First-principles data

crystal	symmetry	system	experimental value	method	formation energy [eV per atom]
α-BiFeO3	-	-	-	optB88-vdW	-1.44
α-Bi2Mo3O12	-	-	-	B3LYP	-1.88
Li2EuGeS4	I-42m	-	-	r2SCAN	-1.42
C15 LaRh2	-	on the r2SCAN structure	-	RPA	-0.62
hemimorphite (Zn4Si2O7(OH)2·H2O)	-	-	formation enthalpy = -3865 kJ/mol for Zn4Si2H4O10, or -2.003 eV/atom (298.15 K, melt solution calorimetry)	r²SCAN+D4	-1.91
Sr2YNbO6	P21/c	-	-	PBE+D3	-3.19
orthorhombic ZnGeN2	Pna21	-	-	B3LYP	-0.18
alpha-MoSi2	-	-	formation enthalpy = -131.9 kJ/mol (tetragonal)	PBEsol	-0.60
P2Se5	P21/c	-	-	r²SCAN0	-0.06
Cr23C6	Fm-3m	-	formation enthalpy = -328.4 kJ/mol (cubic, 298 K)	MACE-MPA-0 (a learned potential that was trained on PBE), at its own relaxed structure and not DFT's	-0.08
PbAlO(BO3)	Pnma	-	-	MS2	-2.37
CeSi	Pnma	-	-	PET-OMat (a learned potential that was trained on PBE), at its own relaxed structure and not DFT's	-0.66
CoF2	P42/mnm	-	formation enthalpy = -692 kJ/mol (single crystal, 298 K)	BEEF-vdW	-1.91
Zn2PN3	Cmc21	-	-	HSE06	-0.47
MAX-phase Cr2AlC	-	-	-	HSE06	0.11
sulvanite Cu3NbSe4	P-43m	-	-	BLYP	-0.58